Calculated properties

crystal	space group	functional	volume [A^3/atom]	experiment
C11H5AuCl2F5N	P-1	r2SCAN+rVV10	12.7	-
Cr2MnSrO8	P-3m1	r2SCAN+U	14.9	-
Ga3Ge	I4/mmm	DFT-r2SCAN	18.3	-
WTlKF6	P-31c	r2SCAN+U	19.6	-
Na2AsS3	C2/m	DFT-r2SCAN	23.9	-
RuMn5Ta6	Immm	DFT-r2SCAN	14.4	-
AgNiSrGe	P4/nmm	DFT-r2SCAN	21.9	-
InRh2Y4Ge4	C2/m	DFT-r2SCAN	20.5	-
dicobalt nitride	Cmmm	DFT-r2SCAN	9.3	Co2N (Pnnm): volume 9.52 Å³/atom (diffraction)
β-SnLi	-	DFT-r2SCAN	21.1	SnLi (P2/m): volume 20.53 Å³/atom (diffraction)
Sn2AlNaF8	P-1	DFT-r2SCAN	15.2	-
AgBa2As	Fm-3m	r2SCAN+rVV10	31.6	-
Sr2TlNaCl6	R3	r2SCAN+rVV10	30.8	-
ScPSe4	C2/m	r2SCAN+rVV10	25.8	-
SnRh6La12	Im-3	DFT-r2SCAN	29.4	-
Ag2RbAsO4	I-42m	DFT-r2SCAN	15.9	-
C14H13CoNO7	P-1	r2SCAN+rVV10	9.0	-
Al8Ir4Ti3	Fm-3m	DFT-r2SCAN	14.8	-
LaI4	P-1	r2SCAN+rVV10	42.9	-
NaFeO3	R-3	r2SCAN+U	11.1	-
AuIrCa6Sr2	Fm-3m	DFT-r2SCAN	38.1	-
URaRbO4	I4mm	r2SCAN+U	19.3	-
BaSrS2	R3m	r2SCAN+rVV10	29.7	-
P2Te3O11	P21/c	DFT-r2SCAN	14.1	volume 13.78 Å³/atom (diffraction)